Computed values

1. tavorite LiFe(PO4)(OH): DFT-r2SCAN volume 9.7 Å^3/atom; vs measured: volume 9.72 Å³/atom (diffraction)
2. TlNiCl3 in P6_3/mmc: DFT-PBE largest atomic magnetic moment 1.45 Bohr magnetons, net magnetization 0.00 T, FM stabilisation energy against the most favourable competing order -11 meV per magnetic atom
3. LiCu2P in Cmcm: DFT-r2SCAN total magnetic moment per atom 0.00 Bohr magnetons per atom
4. antifluorite Rb2Se: G0W0 with the Bethe-Salpeter equation (from r2SCAN) energy of the lowest-lying direct excitonic state at the G₀W₀+BSE level 3.44 eV, computed exciton binding energy included in the optical gap 0.56 eV
5. CsK4AuSn4 in I-4, share: 15: PBE0 with 15% exact exchange Eg (PBE0, α = 15%) 1.41 eV
6. Cs4PbMnSe4 in I-4: DFT-PBE ΔEf -0.86 eV/atom
7. Mn(PO4)F in P-1: r2SCAN+U ΔEf -2.24 eV/atom
8. Rb2K2O(O2) in Cmmm: r2SCAN+rVV10 ΔEf -1.12 eV/atom